With DFT-r2SCAN, we obtain for Th2RhAu (space group P21/m) a logarithmic mean energy of the phonons that couple in r2SCAN of 7.0 meV, a London penetration depth without defects in r2SCAN of 59 nm, a coherence length without defects in r2SCAN of 1178 nm and a product of λ and the phonons' mean square energy of 38 meV².

With strained cells' stresses (r²SCAN), we obtain for MgBa3GeN4 (space group Pnna) a longitudinal modulus, as AMSET was given it of 114 GPa.

Calculations on potassium sodium antimonide (KNa2Sb) (space group Fm-3m) with DFT-r2SCAN yield a density of 2.99 g/cm³, an energy above competing phases of -6 meV/atom and a cohesive energy of 1.98 eV/atom.

With DFT-PBEsol, we obtain for K2TlAlTe4 (space group I-42m) a net magnetic moment of 0.00 μB/atom.

Calculations on LiMgAu2 (space group Fm-3m) with DFT-r2SCAN yield a share of sunlight that a flat surface absorbs of 16 %, a plasmonic quality −ε1/ε2 at 633 nm of 1.67, a reflectance at 633 nm of 84 %, a transmittance of daylight through a film 10 nm thick of 24 %, a contrast of the reflectance between polarisations at 633 nm of 0 points and a ratio of the second-greatest to the greatest of the three principal plasma energies of 1.

With DFT-r2SCAN, we obtain for BeNa12Te3F8 (space group I-43m) a shear modulus of 23 GPa and a Young's modulus of 57 GPa.

With DFT-r2SCAN, we obtain for intermetallic ScMgPd (space group P-62m) a formation energy of -0.61 eV/atom.

With r²SCAN+rVV10, we obtain for lutetium silver scandium sulfide (LuAg3Sc2S6) (space group P-31m) a calculated least direct gap of 1.59 eV.

Calculations on intermetallic Li2Hg2Al (space group R-3m) with r²SCAN, for the best-conducting or the mean polarisation yield an energy of the lowest plasmon for the best-conducting or the mean polarisation of 9.83 eV.

With DFT-HSE06, we obtain for Ti2O3(OH)2·2H2O (space group Fmm2) a calculated least direct gap of 4.81 eV.

Calculations on yttrium magnesium germanide (Y2MgGe2) (space group P4/mbm) with DFT-r2SCAN yield a root-mean-square Fermi velocity of 4.98 10⁵ m/s.

With DFT-PBEsol, we obtain for rhodium zirconium nitride (RhZr2N2) (space group I4/mmm) a phonon-limited resistivity at 300 K of 15.1 μΩ cm.

Calculations on K2NaVF6 (space group Fm-3m) with r²SCAN+U yield a density of 3.10 g/cm³ and an energy above competing phases of -38 meV/atom.

Calculations on SnPb3S3I2 (space group P3m1) with r²SCAN+rVV10 yield an exfoliation energy of 14.2 meV/Å².

With r²SCAN+rVV10, we obtain for CsInSb (space group P4/nmm) a density of 5.17 g/cm³, an energy above competing phases of 61 meV/atom, a cohesive energy of 2.56 eV/atom and a states at Fermi level of 0.32 per eV per atom.

Calculations on Ca3GaN3 (space group Imm2) with DFT-r2SCAN (remark: without LO-TO splitting) yield a highest zone-center phonon frequency of 609 cm-1.

With DFT-r2SCAN, we obtain for KAlF4 (space group P4/mbm) a formation energy of -3.65 eV/atom.

With DFT-r2SCAN, we obtain for Ca2Ag2Sn2Te5 (space group P3m1) a formation energy of -0.80 eV/atom.

Calculations on intermetallic La5Ru2Bi (space group I4/mcm) with PBEsol, from the Fermi surface yield a mean plasma frequency of 2.28 eV.

Calculations on Mg3TeF4 (space group P-4m2) with DFT-HSE06 yield a calculated band gap of 2.39 eV.

With DFT-r2SCAN, we obtain for Ra3Ho4O9 (space group R32) a density of 8.93 g/cm³ and an energy above competing phases of 6 meV/atom.

Calculations on HgLi2SCl2 (space group Cmc21) with r²SCAN+rVV10 yield a hydrostatic piezoelectric coefficient of 8.8 pC/N, a least principal strain coefficient in a field along the polar axis of -4.2 pC/N, a largest piezoelectric shear coefficient of 21.3 pC/N and a largest coupling of a shear thickness vibration of 4.6 %.

Calculations on ScBaSiP3 (space group Cmcm) (temperature: 300) with Boltzmann equation in PET-MAD, on a structure that the potential relaxed and DFT didn't yield a share of the lattice thermal conductivity that is tunnelling between modes at 300 K by the Boltzmann equation in a learned potential of 3 %, a share of the heat-carrying phonons' scattering that is by four-phonon collisions at 300 K by the Boltzmann equation in a learned potential of 6 % and a free path beyond which half of the heat is carried at 300 K by the Boltzmann equation in a learned potential of 20.3 nm.

With r²SCAN's bands with HSE06's correction to the gap (with spin-orbit coupling), we obtain for potassium gold telluride (KAuTe) (space group Pmma) (temperature: 600, doping: 20) a calculated band gap with spin-orbit coupling, negative for an overlap of 1.13 eV.

Calculations on CuGe2P3 (space group Cc) with DFT-HSE06 yield a calculated least direct gap of 1.09 eV. Measurements on CuGe2P3 (E1, F-43m) find an optical gap of 0.9 eV (powder, 300 K, diffuse reflection).

With PBEsol, Reuss's bound at 300 K, we obtain for CuSi2P3 (space group Imm2) a Reuss bulk modulus at 300 K by PBEsol of 102.3 GPa.

With r²SCAN+rVV10, we obtain for VK3Te2S2 (space group Fmm2) a density of 3.10 g/cm³, an energy above competing phases of 76 meV/atom and a cohesive energy of 3.48 eV/atom.

Calculations on rubidium indium selenide (space group I4/mcm) with r²SCAN+rVV10 yield a density of 4.97 g/cm³, an energy above competing phases of -58 meV/atom and a cohesive energy of 3.32 eV/atom.

With DFT-PBEsol, we obtain for intermetallic ScMgIr2 (space group Fm-3m) a logarithmic mean energy of the phonons that couple of 14.7 meV and a product of λ and the phonons' mean square energy of 65 meV².

With DFT-HSE06, we obtain for phosphorus nitride imide (space group R3) a calculated least direct gap of 6.90 eV.

Calculations on sodium niobium nitride (NaNbN2) (space group Fd-3m) with DFT-HSE06 yield a calculated least direct gap of 0.61 eV.

With vdW-DF3-opt2, we obtain for tetradymite-type Sb2Te2Se a volume of 30.7 Å³/atom. Experiment gives it a volume of 30.32 Å³/atom (302 K, diffraction).